According to DFT-r2SCAN, TiCu4 (I4/m) (+3% biaxial strain in the (001) plane) has a V/N of 12.5 Å^3/atom. According to MACE-MPA-0 (machine-learned potential), LiNi5 (R32) has a V/N of 10.9 Å^3/atom. According to DFT-PBEsol, Cu4Zn3 (Immm) has a V/N of 12.2 Å^3/atom. At the DFT-HSE06 level, Pb3Sn3S4Se2 (P3m1) (-1% axial strain in the [11-20] direction) (remark: doubtful: the cells may differ in a second way, such as a distortion that only some of them made, so their differences needn't come from the stated change) shows a V/N of 26.7 Å^3/atom. At the DFT-PBEsol level, Pd6NiSn (P4/mmm) shows a V/N of 14.6 Å^3/atom. At the DFT-PBEsol level, MgCoIrSn (F-43m) shows a V/N of 14.8 Å^3/atom. In experiments on SrSc2S4 (Pnma), the volume is 21.44 Å³/atom (diffraction). At the PET-MAD-S 1.6 (machine-learned potential) level, SrSc2S4 (I422) shows a V/N of 26.0 Å^3/atom. At the DFT-HSE06 level, half-Heusler TiPtGe shows a V/N of 17.4 Å^3/atom. According to DFT-r2SCAN, AgCuIn2S4 (C2) has a V/N of 22.8 Å^3/atom. According to PET-MAD-S 1.6 (machine-learned potential), Sc4IrAg2Zn (R-3m) (at 8 GPa) has a V/N of 17.3 Å^3/atom. At the DFT-r2SCAN level, PtNi2Ga (I-4m2) (pressurized to 10 GPa) shows a V/N of 12.0 Å^3/atom. At the MACE-MPA-0 (machine-learned potential) level, TiCoCu (I4mm) shows a V/N of 13.0 Å^3/atom.